Simulation summary

Y5Pd2In4 (Pbam) was studied in r2SCAN, where its elastic tensor component C<sub>44</sub> equals 40.5 GPa, its elastic tensor component C<sub>55</sub> equals 50.1 GPa and its elastic tensor component C<sub>66</sub> equals 40.3 GPa.

Experimentally, MnSO4·4H2O (P21/c) has a volume of 9.23 Å³/atom (293 K, diffraction). ilesite (MnSO<sub>4</sub>·4H<sub>2</sub>O) was studied in r2SCAN+U+rVV10, where its volume per atom equals 8.8 Å^3/atom.

In the lab, GdB4 (P4/mbm) shows a bulk modulus of 177.2 GPa (powder, 295 K, diamond-cell XRD to 10 GPa). Within r2SCAN, GdB<sub>4</sub> (P4/mbm) is found to have a d ln M/d ln V of 0.03 and a bulk modulus of 181 GPa.

Within r2SCAN+U, MgCrP2O7 (P21/c) is found to have a net magnetic moment μ of 0.00 μB per atom.

YAgAs<sub>2</sub> (P4/nmm) was studied in r2SCAN, where its σ<sub>abs</sub>/V for a small spherical nanoparticle in water at λ = 400–700 nm equals 18 μm²/μm³ and its σ<sub>abs</sub>/V for a small spherical nanoparticle in water at λ = 700–1350 nm equals 6.9 μm²/μm³.

Within r2SCAN+rVV10, Tl<sub>2</sub>InGaTe<sub>4</sub> (I-42m) is found to have an effective mass of conduction electrons within the a–b plane of 0.22 m_0 and an effective electron mass in the c direction of 0.15 m_0.

Within r2SCAN + spin-orbit coupling, PbInI2Cl (Cmcm) is found to have a valence-band spin-splitting energy of 0.00 meV, a linear spin-splitting coefficient for holes of 0.00 eV Å, a spin-orbit-induced spin splitting in the conduction band of 0.00 meV and a spin-splitting parameter α of the conduction band of 0.00 eV Å.

Ca<sub>6</sub>MnO<sub>8</sub> (Fm-3m) was studied in r2SCAN+U, where its highest spin moment in any atom-centred sphere equals 2.76 μB.

WCl<sub>3</sub> (P1) was studied in HSE06 (remark: In HSE06's run a moment on W fell from 1.29 to 0.24 μB. In many like cases that we examined, a state that kept its moment lay lower in HSE06, so this gap may be a higher state's, and far off), where its largest absolute integrated magnetization in any W atomic sphere equals 0.81 μB.

Fe<sub>4</sub>NiIr (P2<sub>1</sub>/m) was studied in r2SCAN, where its Fe–Ni nearest-neighbor distance equals 2.43 Å, its shortest Fe–Fe distance equals 2.46 Å and its Ni–Ir nearest-neighbor distance equals 2.49 Å.

Within r2SCAN+rVV10, NbNiS<sub>2</sub> (P2<sub>1</sub>/c) is found to have a nickel 3d density of states at the Fermi energy per eV per nickel atom of 0.18, a niobium 4d density of states at the Fermi energy per eV per niobium atom of 0.35 and a sulfur 3p density of states at the Fermi energy per eV per sulfur atom of 0.053.

Within r2SCAN, Na<sub>3</sub>BS<sub>3</sub> (C2/c) is found to have a shear modulus of 15.7 GPa, a modulus of elasticity of 38.3 GPa, a Poisson ratio of 0.22, a theoretical density of 2.04 g cm⁻³, a bulk modulus of 22.3 GPa and a universal elastic anisotropy (A<sub>U</sub>) of 0.42.

Within r2SCAN+rVV10, C<sub>4</sub>H<sub>5</sub>CuN<sub>2</sub>S<sub>3</sub> (P2<sub>1</sub>/c) is found to have a ΔE<sub>f</sub> of -0.04 eV per atom.

Within r2SCAN, Pd<sub>5</sub>Au<sub>5</sub>Zn<sub>2</sub> (C2/m) is found to have a volume per atom of 15.7 Å^3/atom.

K2MgCdSb2 (P-4m2) was studied in r2SCAN+rVV10, where its valence-band separation E<sub>v1</sub> − E<sub>v2</sub> equals 0.00 eV.

Within r2SCAN + spin-orbit coupling, Pt(PO<sub>4</sub>)(OH) (P-1) is found to have a r2SCAN gap with SOC of 1.97 eV.

Within r2SCAN, KRaYB<sub>6</sub>O<sub>12</sub> (R3) is found to have a DOS effective mass m<sub>d</sub>* of the conduction band of 0.54 m_0, an effective DOS N<sub>c</sub> (T = 300 K) of 9.9e+18 per cm³, an energy separation between the two lowest conduction bands of 1.19 eV, a hole effective mass m<sub>p</sub>* of 9.6 m_0, a m<sub>h</sub>* (DOS) of 16 m_0 and an effective density of states at the valence band edge at 300 K of 1.7e+21 per cm³.

CoNi<sub>6</sub>Rh (P4/mmm) was studied in r2SCAN, where its ΔE<sub>f</sub> equals 0.01 eV per atom.

K<sub>2</sub>TlNpCl<sub>6</sub> (P2<sub>1</sub>/c) was studied in r2SCAN+rVV10, where its net magnetic moment μ equals 0.40 μB per atom.

BaSr<sub>3</sub>In<sub>3</sub> (R-3m) was studied in r2SCAN, where its imaginary part of the interband dielectric function at 0.5 eV equals 79, its imaginary part of the interband dielectric function at 0.75 eV equals 36, its imaginary part of the interband dielectric function at 1 eV equals 19, its imaginary part of the interband dielectric function at 1.25 eV equals 12, its imaginary part of the interband dielectric function at 1.5 eV equals 11 and its imaginary part of the interband dielectric function at 2 eV equals 7.9.

BaCuIn2 (Cmcm) was studied in r2SCAN, where its imaginary part of the interband dielectric function at 0.5 eV equals 36, its imaginary part of the interband dielectric function at 0.75 eV equals 24, its imaginary part of the interband dielectric function at 1 eV equals 21, its imaginary part of the interband dielectric function at 1.25 eV equals 18, its imaginary part of the interband dielectric function at 1.5 eV equals 20 and its imaginary part of the interband dielectric function at 2 eV equals 16.

Within r2SCAN, La<sub>2</sub>ZnAl (P4/mmm) is found to have a plasma frequency of 3.50 eV, a Fermi velocity v<sub>F</sub> (rms) of 3.59 ×10⁵ m/s, a ρλ of 17.0 ×10⁻¹⁶ Ω m², a plasma frequency along the direction where it is lowest of 3.30 eV, a highest plasma frequency ω<sub>p</sub> in any direction of 3.87 eV and a product of resistivity and electron mean free path along the most favourable axis of 16.8 ×10⁻¹⁶ Ω m².

Within r2SCAN, Pt<sub>6</sub>BBi<sub>2</sub> (C2/m) is found to have a volume per atom of 17.0 Å^3/atom.

RbFePaO<sub>5</sub> (C2/c) was studied in r2SCAN+U shifted to the HSE06 gap, where its static refractive index n(0) equals 2.22, its clamped-ion dielectric permittivity ε(∞) equals 4.91, its refractive index n (λ = 589 nm) equals 2.53, its static electronic birefringence equals 0.343, its birefringence Δn at 589 nm equals 0.793 and its threshold energy for direct absorption of 1 per micrometer equals 1.71 eV.